{"compound": "BeIn7V7O28(SO4)", "space_group": "P1", "method": "r2SCANh", "atomic volume [Å³ per atom]": 13}
{"compound": "LiTa2Se4", "space_group": "Pmma", "method": "r2SCAN meta-GGA", "remark": "with most of the surface rearranged", "weighted surface energy γ̄ (Wulff shape) [J/m2]": 0.49, "area fraction of the dominant facet family in the Wulff shape [%]": 44, "flatness of the minimum-surface-energy crystal shape": 2.74, "crystal elongation from the Wulff construction": 1.11, "Wulff shape sphericity Ψ": 0.77, "E_f of a 5 nm nanoparticle [eV/atom]": -0.998}
{"compound": "hexagonal yttrium manganite", "space_group": "P6_3cm", "method": "r2SCAN+U", "atomic volume [Å³ per atom]": 12, "experiment": "volume 12.41 Å³/atom (293 K, diffraction)"}
{"compound": "Mg2CdB30C6N24", "space_group": "P-3", "method": "r2SCAN meta-GGA", "formation energy [eV/atom]": -1.0}